First-principles data

ordered Ba0.5Sr0.5TiO3 (space group P4/mmm), uniaxially strained by +1.2% along [100]
functional: r²SCAN
atomic volume: 12.4 A^3/atom

PdAuSn2 (space group P-3m1), uniaxially strained by -1.5% along [0001]
functional: GGA-PBE
atomic volume: 22.0 A^3/atom

CuPt-ordered In0.5Ga0.5As (space group R3m), under biaxial strain of +2% in the (0001) plane
functional: GGA-PBEsol
atomic volume: 26.2 A^3/atom

Heusler TaRu2Al, pressurized to 15 GPa
functional: WC
atomic volume: 13.7 A^3/atom

W3Ag (space group P2/m), -0.5% biaxial strain in the (001) plane
functional: EAM (force field)
atomic volume: 16.6 A^3/atom

LuRu3B2 (space group P6/mmm), under biaxial strain of +3% in the (0001) plane
functional: r²SCAN
atomic volume: 13.4 A^3/atom
expt.: unstrained LuRu3B2 (P6/mmm): volume 12.88 Å³/atom (diffraction)

KYZr2O6 (space group P4/mmm)
functional: GGA-PBEsol
atomic volume: 13.6 A^3/atom

wurtzite AlP (space group P63mc)
functional: r2SCAN+D3(BJ)
atomic volume: 20.3 A^3/atom